Computed values

Hf2Co2SiGe3 (space group Amm2)
functional: DFT-r2SCAN
V/N: 15 Å3/atom

GaHgMn2 (space group P4/mmm)
functional: DFT-PBEsol
V/N: 15 Å3/atom

In3GaP4 (space group I-42m)
functional: DFT-PBEsol
V/N: 24 Å3/atom

TaTi5Co2 (space group P-4m2)
functional: DFT-HSE06
V/N: 15 Å3/atom

CaAgSb (space group Pnma), +1% biaxial strain in the (001) plane
functional: PET-OMAD-S (machine-learned potential)
V/N: 24 Å3/atom
experiment: unstrained CaAgSb (Pnma): volume = 24.75 Å³/atom (diffraction)

BiScO3 (space group Cc), at 2.5 GPa
functional: PET-MAD-S 1.6 (machine-learned potential)
V/N: 13 Å3/atom
experiment: BiScO3 (C2) at ambient pressure: volume = 13.73 Å³/atom (diffraction)

PdPt2NiSc4 (space group R-3m)
functional: DFT-PBEsol
V/N: 17 Å3/atom

Pd8Te (space group I4/mmm)
functional: DFT-PBEsol
V/N: 15 Å3/atom

Zr4Mo2C3 (space group P3m1)
functional: DFT-r2SCAN
V/N: 15 Å3/atom

Au6Ni5 (space group Immm)
functional: DFT-PBEsol
remark: doubtful: it relaxed to a cell whose proportions differ from the given one's by over 8%
V/N: 14 Å3/atom

K2TeBrCl5 (space group I4mm), +1.2% uniaxial strain along [100]
functional: DFT-r2SCAN
V/N: 30 Å3/atom

Al4As3Sb (space group R3m), +1% uniaxial strain along [0001]
functional: GFN1-xTB (tight binding)
V/N: 23 Å3/atom